Simulation summary

crystal  symmetry  theory  remark  result  measured
CoNb2O6  Pbcn, no. 60  HSE06+D3  D3 may have made this false  lattice constant a 14.051 Å; lattice constant b 5.689 Å; lattice constant c 5.002 Å  a = 14.148, b = 5.712, c = 5.045 Å (diffraction, on the paper's own axes)
Ag3VO4  C2/c, no. 15  DFT (PBEsol)  -  lattice constant a 9.897 Å; lattice constant b 5.008 Å; lattice constant c 10.013 Å; cell angle β 115.31 degrees  a = 10.176, b = 4.978, c = 10.214 Å (single crystal, 100 K, single-crystal X-ray diffraction, on the paper's own axes)